{"formula": "ZnMnF6", "sg": "P312", "xc": "DFT-PBEsol", "V/N [Å^3/atom]": 11.2}
{"formula": "HfTiMo2Si8", "sg": "P2", "xc": "SevenNet-0 (machine-learned potential)", "V/N [Å^3/atom]": 14.4}
{"formula": "Cd6S5Te", "sg": "R3", "case": "-0.5% uniaxial strain along [1-100]", "xc": "Stillinger-Weber (force field)", "V/N [Å^3/atom]": 26.1}
{"formula": "dinitrogen oxide", "sg": "Pnma", "case": "under an applied pressure of 4 GPa", "xc": "r2SCAN+D3(BJ)", "V/N [Å^3/atom]": 11.7}
{"formula": "YScH2ClI3", "sg": "P3m1", "xc": "r2SCAN+D3(BJ)", "V/N [Å^3/atom]": 23.4}
{"formula": "Cd4SSe3", "sg": "Cmmm", "xc": "DFT-PBEsol", "V/N [Å^3/atom]": 21.5}
{"formula": "germanium(II) selenide", "sg": "Pm-3m", "xc": "SCAN+rVV10", "V/N [Å^3/atom]": 20.2, "experiment": "GeSe (Pnma): volume = 22.57 Å³/atom (diffraction)"}
{"formula": "Ta5MoSi8", "sg": "Amm2", "xc": "DFT-PBEsol", "V/N [Å^3/atom]": 14.7}
{"formula": "Ce2O2Cl5", "sg": "Cmmm", "case": "(010)-plane biaxial strain: -2.25%", "xc": "r2SCAN+D3(BJ)-ATM", "V/N [Å^3/atom]": 25.8}
{"formula": "NiCu6", "sg": "C2/m", "case": "+1.5% [010] uniaxial strain", "xc": "GFN1-xTB (tight binding)", "V/N [Å^3/atom]": 13.7}
{"formula": "Rb3TaS4", "sg": "I-43m", "xc": "AM05", "V/N [Å^3/atom]": 33.4}
{"formula": "potassium metatantalate", "sg": "Pm-3m", "case": "(110)-plane biaxial strain: -0.5%", "xc": "DFT-HSE06", "V/N [Å^3/atom]": 12.6, "experiment": "unstrained KTaO3 (Pm-3m): volume = 12.69 Å³/atom (298 K, diffraction)"}